[DFT (r2SCAN)] RbKSe₅ in Cm: hole mass (harmonic mean over directions) = 0.504 m_e
[vdW-DF-cx] C₄H₆S in C2/c: theoretical band gap = 1.83 eV
[DFT-PBEsol] Mo3Ru3Ga2 in R3m, +3% biaxial strain in the (0001) plane, other dimensions held: density of states within about 0.2 eV of the Fermi level = 0.478 states/eV per atom, energy relative to the unstrained cell = 42.50 meV/atom, mean in-plane stress, positive in tension = 14.67 GPa
[PBEsol+SOC] UCoSb₂ in P4/nmm (remark: not the ground state): density of states within about 0.2 eV of the Fermi level = 1.612 states/eV per atom, largest spin moment on one atom = 0.862 μB, largest orbital moment on one atom, in size = 1.443 μB
[hybrid DFT (HSE06)] Mo₃Se₂Te₄ in P-6m2: theoretical smallest direct gap = 0.642 eV
[DFT-PBEsol] H4MnP3NS6 in R3 (remark: doubtful): hole mass (harmonic mean over directions) = 2.264 m_e
[rSCAN] Cr in Pm-3n: density of states within about 0.2 eV of the Fermi level = 0.567 states/eV per atom
[DFT-PBEsol] NbWGe₂Si₂ in C2/m, +1.6% biaxial strain in the (001) plane, other dimensions held: density of states within about 0.2 eV of the Fermi level = 0.262 states/eV per atom, energy relative to the unstrained cell = 10.29 meV/atom, mean in-plane stress, positive in tension = 6.968 GPa
[DFT (r2SCAN)] MgLa2 in I4/mmm: lattice constant a = 4.028 Å, lattice constant c = 12.29 Å, density = 5.031 g/cm³, mean distance to the nearest neighbour = 3.430 Å
[DFT (r2SCAN)] LiNaAl₂Se₄ in I-42m: hole mass (harmonic mean over directions) = 1.181 m_e, shear modulus (Hill average) = 12.56 GPa, Young's modulus (Hill average) = 34.22 GPa, elastic constant C11 = 55.97 GPa, elastic constant C12 = 45.73 GPa
[DFT (r2SCAN)] Pd₈TeSe in C2: lattice constant a = 9.792 Å, lattice constant b = 4.911 Å, lattice constant c = 8.102 Å, density = 10.93 g/cm³, mean distance to the nearest neighbour = 2.575 Å, β of the conventional cell = 124.4 °
[DFT (LDA)] RbCdCl₂Br in P4/mmm, +2% uniaxial strain along [001], other dimensions held: electron effective mass = 0.19 m_e
[DFT (LDA)] CSe2 in Pbcn, at 2 GPa: volume = 23.1 Å³/atom
[DFT (r2SCAN)] Mn₁₅Co in Cmmm (remark: doubtful): magnetic moment = 1.37 μB/atom
[MACE-MPA-0 (machine-learned potential)] HfZrNi8As4 in Cmmm: bulk modulus = 165 GPa
[HSE06+BSE] KScO2 in P63/mmc, at 10 GPa: binding energy of the lowest direct exciton = 0.755 eV, energy of the lowest bright exciton = 5.359 eV, refractive index at 589 nm with excitons = 2.039
[r2SCAN+D3(BJ)] C₆H₅NO₃ in P2₁/m, at 1 GPa: volume = 9.0 Å³/atom [experiment: C6H5NO3 (P21/m) at ambient pressure: volume 9.91 Å³/atom (125 K, diffraction)]
[WC] CrTi₂HfN₄ in Cmmm, +1% uniaxial strain along [010]: magnetic moment = 0.13 μB/atom
[DFT-PBEsol] NbCrN in P4/nmm, +0.5% uniaxial strain along [110]: volume = 10.9 Å³/atom [experiment: unstrained NbCrN (P4/nmm): volume 11.36 Å³/atom (diffraction)]
[r2SCAN+D3(BJ)] C8H26Al2N4 in P-1, at 4.5 GPa: electron effective mass = 1.38 m_e
[DFT (r2SCAN)] Be₃HgS₄ in P-43m: hole mass (harmonic mean over directions) = 0.534 m_e, shear modulus (Hill average) = 40.78 GPa, Young's modulus (Hill average) = 105.6 GPa, elastic constant C11 = 128.1 GPa, elastic constant C12 = 64.48 GPa
[PET-MAD-S 1.6 (machine-learned potential)] B1 aluminum nitride, -3% uniaxial strain along [110]: volume = 8.1 Å³/atom [experiment: unstrained AlN (P63mc): volume 10.43 Å³/atom (diffraction)]
[TPSS] TaRu₃ in I4/mmm: volume = 14.6 Å³/atom
[G0W0+BSE] C₄H₁₂Br₄FeAs in F-43m, at 3 GPa: binding energy of the lowest direct exciton = 1.750 eV, energy of the lowest bright exciton = 3.535 eV, refractive index at 589 nm with excitons = 1.809
[DFT (r2SCAN)] Nb₃C₂N in Immm: density = 7.893 g/cm³, mean distance to the nearest neighbour = 2.201 Å, lattice constant a = 3.156 Å, lattice constant b = 4.436 Å, lattice constant c = 9.518 Å, mean distance from the Nb site to its 6 nearest neighbours = 2.232 Å
[rVV10] C₆H₁₀INO₂ in P-1, at 8 GPa: volume = 7.7 Å³/atom [experiment: C6H10INO2 (P-1) at ambient pressure: volume 10.57 Å³/atom (293 K, diffraction)]
[DFT-PBEsol] cadmium zirconate in Pnma: theoretical band gap = 2.55 eV
[PET-OMat-S (machine-learned potential)] UVC₂ in Pnma, +0.75% uniaxial strain along [001]: energy relative to the unstrained cell = 0.628 meV/atom, uniaxial stress, positive in tension = 2.290 GPa
[MACE-MPA-0 (machine-learned potential)] In₂Al₂SeS₃ in C2/m, C2/m order with 60% unlike pairs: bulk modulus = 18 GPa
[GLLB-SC] SnSiGeO₆ in P1, +2.4% biaxial strain in the (010) plane: theoretical band gap = 5.95 eV
[hybrid DFT (HSE06)] NaDyO₂ in R-3m: magnetic moment = 1.25 μB/atom
[DD-r2SCANH] X2-scandium oxyorthosilicate in C2/c, -0.75% biaxial strain in the (001) plane: theoretical band gap = 7.66 eV